{"formula": "Li2RuZr3", "sg": "P4/mmm", "xc": "PET-OMAD-S (machine-learned potential)", "shear modulus (Hill average) [GPa]": 29.39, "Young's modulus (Hill average) [GPa]": 78.49, "elastic constant C11 [GPa]": 121.7, "elastic constant C12 [GPa]": 72.72, "elastic constant C13 [GPa]": 67.90, "elastic constant C33 [GPa]": 80.28}
{"formula": "Cd2Zn2Fr4Sb3As", "sg": "Imm2", "xc": "GGA-PBEsol", "energy of mixing from Fr2ZnCdAs2 and Fr2ZnCdSb2 in the P-6m2 structure [meV/atom]": 20.16}
{"formula": "Ni5Co4Fe4", "sg": "I4/m", "xc": "GGA-PBEsol", "lowest optical phonon at the zone centre (negative if imaginary) [cm⁻¹]": 120.0}
{"formula": "Al2Ga3InAs6", "sg": "Pm", "case": "As_Ga^{×} center (site 1 of 3), pure-element reservoirs, 48-atom supercell", "xc": "optB88-vdW", "remark": "doubtful: it includes the strain energy of another functional's geometry", "formation energy [eV]": 1.87}
{"formula": "Mo3WSe6Te2", "sg": "P-6m2", "case": "W_Mo^{×} center (site 1 of 2), pure-element reservoirs, 36-atom supercell", "xc": "rev-vdW-DF2", "remark": "doubtful: it includes the strain energy of another functional's geometry", "formation energy [eV]": 0.38}
{"formula": "Sn2SrBaO4", "sg": "Pmm2", "xc": "HSE", "calculated band gap [eV]": 2.00}
{"formula": "Ag13Pd3", "sg": "Amm2", "case": "Li_Pd center (next to 11 Ag and 1 Pd), 1/6 substitution", "xc": "vdW-DF3-opt1", "remark": "doubtful: it includes the strain energy of another functional's geometry", "substitution energy [eV]": -0.36}
{"formula": "In4Pd2YLa", "sg": "Amm2", "case": "(010) facet, 11.4 Å thick film", "xc": "GGA-PBEsol", "work function [eV]": 3.92}
{"formula": "V2Ru", "sg": "P-3m1", "case": "(11-20) surface, 10.3 Å film", "xc": "r²SCAN", "calculated band gap [eV]": 0.00}
{"formula": "TaZrHfSi6", "sg": "P2", "case": "Hf_Ta^{×} center, 36-atom supercell", "xc": "DFT-LDA", "density of states within about 0.4 eV of the Fermi level [states/eV per atom]": 0.322}
{"formula": "MoTe2", "sg": "P63mc", "case": "sheet, 1 layer", "xc": "HISS", "electron affinity [eV]": 3.78, "lab value": "MoTe2 (P63/mmc): electron affinity = 4.14 eV (film, 5.6 nm, UPS valence edge combined with the Tauc gap)"}
{"formula": "MoWS3Te", "sg": "R3m", "case": "Bi_Te center, 1/4 substitution", "xc": "rVV10", "remark": "doubtful: the moment doesn't fit the electron count, so bands are partly filled on this k-mesh", "net spin moment of the cell [μB]": 0.623, "largest spin moment on one atom [μB]": 0.092}
{"formula": "Hf2NbCN2", "sg": "I4mm", "case": "(110) surface, 4.5 Å film", "xc": "r2SCAN+D3(BJ)-ATM+SOC", "work function [eV]": 2.60}
{"formula": "NiCo4", "sg": "I4/m", "case": "(110) facet, 7.7 Å thick film", "xc": "GGA-PBEsol", "surface energy [J/m2]": 3.10}
{"formula": "ZnCr2C", "sg": "R-3m", "case": "(11-20) facet, 5.6 Å thick film", "xc": "GGA-PBEsol", "density of states within about 0.2 eV of the Fermi level [states/eV per atom]": 0.837, "spin polarisation near the Fermi level [%]": 40.29, "largest spin moment on one atom [μB]": 2.241}
{"formula": "FeMn2", "sg": "C2/m", "case": "(100) facet, 4.3 Å thick film", "xc": "r²SCAN", "density of states within about 0.2 eV of the Fermi level [states/eV per atom]": 1.401}